DFT results

C5FeO5 (space group C2/c)
functional: M06-SX
calculated band gap: 5.27 eV

ZnCd3STe3 (space group P3m1)
functional: r²SCAN
calculated band gap: 0.46 eV

K3MnCl5 (space group I4/mcm)
functional: GGA-PBEsol
remark: doubtful
electron effective mass: 5.18 m_e

SrAgTeBr (space group P4/nmm)
functional: PET-OMat-S (machine-learned potential)
elastic constant C44: 12.93 GPa
Poisson's ratio (Hill average): 0.328
longitudinal speed of sound in a polycrystal: 2.787 km/s
transverse speed of sound in a polycrystal: 1.411 km/s
elastic Debye temperature: 153.4 K

BaMoSe3 (space group Pm-3m)
functional: WC
density of states within about 0.2 eV of the Fermi level: 0.691 states/eV per atom

CsRb2Ag3As2 (space group R-3m), (0001) biaxial strain, ε = -4.5%
functional: LAK
electron effective mass: 0.29 m_e

CuAlC4N4 (space group P-43m)
functional: LAK
electron effective mass: 2.59 m_e

Cr4Al3 (space group I4/mmm), ε_biax = +1.6% in the (001) plane, all other strains zero
functional: GGA-PBEsol
remark: doubtful
density of states within about 0.2 eV of the Fermi level: 0.453 states/eV per atom
spin polarisation near the Fermi level: 12.43 %
largest spin moment on one atom: 0.915 μB
energy relative to the unstrained cell: 7.832 meV/atom
mean in-plane stress, positive in tension: 6.225 GPa

MgHg3Se2Te2 (space group Cmm2)
functional: evGW0@r2SCAN
calculated band gap: 0.59 eV

RbMnTe2 (space group I-4m2)
functional: PET-OMat-S (machine-learned potential)
volume: 35.3 Å³/atom

MgPb3S4 (space group R-3m)
functional: r²SCAN
formation energy: -0.87 eV/atom

MgCdMn2Te4 (space group R3m)
functional: MACE-MPA-0 (machine-learned potential)
remark: not the ground state
elastic constant C44: 10.25 GPa
Poisson's ratio (Hill average): 0.350
longitudinal speed of sound in a polycrystal: 3.492 km/s
transverse speed of sound in a polycrystal: 1.679 km/s
elastic Debye temperature: 172.9 K

ZrSeTe (space group P21/m)
functional: r2SCAN+D3(BJ)
volume: 28.7 Å³/atom

Y6OsO12 (space group R-3)
functional: HSE
magnetic moment: 0.11 μB/atom

ScCuSe2 (space group R-3m)
functional: vdW-DF-cx
volume: 24.9 Å³/atom

wolframite-type NiMoO4, 120° spiral spin structure
functional: HSE
largest spin moment on one atom: 1.683 μB
energy relative to the parallel start: -11.14 meV per Ni atom
experiment: NiMoO4 (C2/m): ordered moment 1.62 μB (for Ni, 1.5 K, neutron powder diffraction)